Computed values

1. PdAu6Sn (space group Amm2, No. 38): r2SCAN meta-GGA electric field gradient Vzz at Pd 4.99 ×10²¹ V/m², (Vxx − Vyy)/Vzz at the Pd site 0.02, absolute value of the nuclear quadrupole coupling constant of palladium 79.6 MHz, highest-frequency Pd NQR line 23.9 MHz, electric field gradient Vzz at Sn -8.96 ×10²¹ V/m², (Vxx − Vyy)/Vzz at the Sn site 0.47
2. Cs2AuBr5 (space group I4mm, No. 107): HSE06 hybrid DFT calculated minimum direct band gap 1.76 eV, calculated band gap with SOC 1.44 eV, calculated smallest direct gap including spin–orbit coupling (SOC) 1.66 eV
3. RbSm3F10 (space group Fm-3m): r2SCAN meta-GGA Rb 4p orbital occupancy per atom 6.0, barycentre of the filled part of the Rb 4p band referenced to the valence band edge Ev -6.40 eV, Sm 5d orbital occupancy per atom 1.0, barycentre of the filled part of the Sm 5d band referenced to the valence band edge Ev -2.03 eV, F 2p orbital occupancy per atom 5.6, barycentre of the filled part of the F 2p band referenced to the valence band edge Ev -1.20 eV
4. PbFe2O(BO3)2 (space group R32, No. 155): r²SCAN+U conduction-band density-of-states effective mass 28 m0, effective DOS Nc (T = 300 K) 3.7e+21 cm^-3, ΔE to next CB (same spin) 0.00 eV, hole effective mass mh* 5.2 m0, valence-band density-of-states effective mass 9.3 m0, valence band effective density of states Nv at room temperature 7.1e+20 cm^-3
5. Am3CmZr4O14 (space group R-3m, No. 166): r2SCAN meta-GGA formation enthalpy -3.57 eV/atom
6. CeIr2Si2 (space group I4/mmm, No. 139): r2SCAN meta-GGA cell volume per atom 17.0 Å3/atom; vs lab value: volume = 17.00 Å³/atom (diffraction)
7. La3Fe2Al3 (space group C2/m, No. 12): r2SCAN meta-GGA shear modulus 26.3 GPa, elastic modulus (E) 67.9 GPa, Poisson coefficient 0.29, mass density 5.38 g/cm³, bulk modulus B 52.0 GPa, universal elastic anisotropy index 4.2
8. V2CrRu (space group P4/mmm, No. 123): r2SCAN meta-GGA density of states at the Fermi level 0.54 per eV per atom
9. RbK2Pb2F7 (space group C2/m, No. 12): r2SCAN meta-GGA Rb 4p orbital occupancy per atom 6.0, barycentre of the filled part of the Rb 4p band referenced to the valence band edge Ev -9.58 eV, K 3p orbital occupancy per atom 6.0, barycentre of the filled part of the K 3p band referenced to the valence band edge Ev -12.23 eV, Pb 6s orbital occupancy per atom 1.8, barycentre of the filled part of the Pb 6s band referenced to the valence band edge Ev -4.97 eV
10. Sr3Mg2Zn7 (space group R-3m): r2SCAN meta-GGA formation enthalpy -0.18 eV/atom
11. SrCu4SbP2 (space group P4/mmm, No. 123): r2SCAN meta-GGA calculated band gap with SOC 0.00 eV
12. Y2Ni3AgGe4 (space group P-4m2, No. 115): r2SCAN meta-GGA Y 4d orbital occupancy per atom 2.2, EF-referenced center of mass of the occupied Y 4d partial DOS -2.74 eV, Ni 3d orbital occupancy per atom 8.9, EF-referenced center of mass of the occupied Ni 3d partial DOS -2.15 eV, Ag 4d orbital occupancy per atom 9.7, EF-referenced center of mass of the occupied Ag 4d partial DOS -5.72 eV
13. PtRhSbO6 (space group P-31c): r2SCAN meta-GGA shortest Sb–O distance 1.99 Å, shortest Pt–O distance 2.01 Å, shortest Rh–O distance 2.07 Å
14. LaRh4Sn6 (space group I-42m): r2SCAN meta-GGA mean Bader effective charge QB of La 1.55 e, mean Bader effective charge QB of Rh -0.88 e, mean Bader effective charge QB of Sn 0.33 e
15. Li2FeF5 (space group Cmcm, No. 63): HSE06 hybrid DFT magnitude of the largest Fe magnetic moment within atomic spheres 4.08 Bohr magnetons, magnitude of the largest F magnetic moment within atomic spheres 0.11 Bohr magnetons
16. CrV2S6 (space group P2/c, No. 13): r²SCAN+rVV10 net magnetization 0.00 μB/atom
17. RbK2AcF6 (space group C2/m): r2SCAN meta-GGA cell volume per atom 22.6 Å3/atom
18. CrZrSe3 (space group R-3, No. 148): r2SCAN meta-GGA electric field gradient Vzz at Cr -0.02 ×10²¹ V/m², electric field gradient Vzz at Zr -1.00 ×10²¹ V/m², (Vxx − Vyy)/Vzz at the Zr site 0.00, absolute value of the nuclear quadrupole coupling constant of zirconium 4.27 MHz, highest-frequency Zr NQR line 1.28 MHz, electric field gradient Vzz at Se -10.2 ×10²¹ V/m²
19. BiNi2SnO6 (space group R3, No. 146): r²SCAN+U distance to the convex hull 66 meV/atom, mass density 7.67 g/cm³, spin-orbit-corrected formation energy per atom -1.332 eV/atom
20. CrRh6Al (space group P4/mmm, No. 123): r2SCAN meta-GGA maximum local spin magnetic moment μ_spin within a sphere 2.45 Bohr magnetons
21. ZrAu (space group P4/nmm, No. 129): r2SCAN meta-GGA bulk modulus B 137 GPa
22. RbLi2InCl6 (space group R-3, No. 148): r²SCAN+rVV10 in-plane (ab) hole effective mass 1.6 m0
23. Co2(CO3)Cl2 (space group P21/m, No. 11): HSE06 hybrid DFT calculated minimum direct band gap 3.36 eV
24. WO3 (space group P63cm): r2SCAN meta-GGA elastic stiffness C11 213 GPa, elastic stiffness C12 87.2 GPa, elastic stiffness C13 88.5 GPa, elastic stiffness C33 170 GPa, elastic stiffness C44 56.1 GPa